1. NbRuCo3Cu3 (space group P-4m2): PBE (remark: doubtful: it includes the strain energy of another functional's geometry) formation enthalpy 0.20 eV/atom
2. Nd2Mn4Al3 (space group Cmce): PBE formation enthalpy -0.03 eV/atom
3. InAl2GaAs3Sb (space group P1), P1 configuration, 54% heteroatomic pairs: r²SCAN formation enthalpy -0.44 eV/atom
4. HfVCo2Si2 (space group Pmc2_1): PBEsol (remark: doubtful: it includes the strain energy of another functional's geometry) formation enthalpy -0.76 eV/atom
5. RhCu2Al6 (space group C2/m): PET-OMat-S (machine-learned potential) formation enthalpy -0.27 eV/atom
6. TaW2Mo (space group P2/m): PBEsol formation enthalpy -0.08 eV/atom
7. BiVO4 (space group Cmmm): PBE formation enthalpy -1.65 eV/atom
8. Ni2AuSn (space group Pm-3m): r²SCAN formation enthalpy -0.01 eV/atom
9. GaAlB2Sb4 (space group Pmm2): PBE (remark: doubtful: it includes the strain energy of another functional's geometry) formation enthalpy 0.62 eV/atom
10. Y4O3S3 (space group P2/m): LDA (remark: doubtful: it includes the strain energy of another functional's geometry) formation enthalpy -2.85 eV/atom
11. Hf2WS3Te3 (space group Cm): LDA (remark: doubtful: it includes the strain energy of another functional's geometry) formation enthalpy -0.89 eV/atom
12. MgCdGa4O8 (space group F-43m): r²SCAN+rVV10 (remark: doubtful: it includes the strain energy of another functional's geometry) formation enthalpy -2.19 eV/atom
13. Sn2Pb3Si3 (space group P3m1): LDA+SOC (remark: doubtful: it includes the strain energy of another functional's geometry) formation enthalpy 0.34 eV/atom
14. AlPS2Te2 (space group C2): PET-OMAD-S+D3(BJ) (machine-learned potential) formation enthalpy -0.25 eV/atom
15. SnSiGe2 (space group Cm): PET-OMat-S (machine-learned potential) formation enthalpy 0.07 eV/atom
16. Ti3P-type Ta3Si: PBEsol formation enthalpy -0.46 eV/atom [measured: formation enthalpy = -154 kJ/mol (298 K)]
17. AlB5N3P3 (space group Amm2): PBEsol+D3 (remark: doubtful: it includes the strain energy of another functional's geometry) formation enthalpy -0.11 eV/atom
18. InAlO3 (space group R32): PBE formation enthalpy -2.16 eV/atom
19. Li3Fe3PdO8 (space group R-3m): LDA (remark: doubtful: it includes the strain energy of another functional's geometry) formation enthalpy -1.56 eV/atom
20. InAl2As3 (space group P3m1): PBEsol formation enthalpy -0.33 eV/atom
21. beta-Si3N4 (space group P63/m): LDA formation enthalpy -1.49 eV/atom [measured: formation enthalpy = -828 kJ/mol (powder, 298.15 K, fluorine combustion calorimetry)]
22. HgB2CGe (space group Pmn21): PBE (remark: doubtful: it includes the strain energy of another functional's geometry) formation enthalpy 0.53 eV/atom
23. Sr3HfSnO7 (space group I4mm): SevenNet-l3i5 (machine-learned potential) formation enthalpy -2.79 eV/atom
24. ordered ReS1.25Se0.75 (space group P3m1): LDA (remark: doubtful: it includes the strain energy of another functional's geometry) formation enthalpy -0.42 eV/atom
25. NaSrMnO3 (space group Cmce): PBE+U formation enthalpy -2.21 eV/atom
26. Fe2PBr (space group R3m): PBE formation enthalpy 0.10 eV/atom
27. PbCd5Se5Te (space group Cm): PET-MAD-S 1.6 (machine-learned potential) formation enthalpy -0.66 eV/atom
28. ordered In0.75Ga0.25P (space group P-43m): rSCAN (remark: doubtful: it includes the strain energy of another functional's geometry) formation enthalpy -0.40 eV/atom
29. Sn2Pb3SeTe4 (space group Cm): PET-MAD-S 1.6 (machine-learned potential) formation enthalpy -0.45 eV/atom
30. TaPt2Te6 (space group C2/m): r²SCAN+rVV10 (remark: doubtful: it includes the strain energy of another functional's geometry) formation enthalpy -0.32 eV/atom
31. Ge2BiGa3S8 (space group C222): RPBE (remark: doubtful: it includes the strain energy of another functional's geometry) formation enthalpy -0.17 eV/atom
32. RhCoCuNi (space group C2): r²SCAN (remark: doubtful: it includes the strain energy of another functional's geometry) formation enthalpy 0.07 eV/atom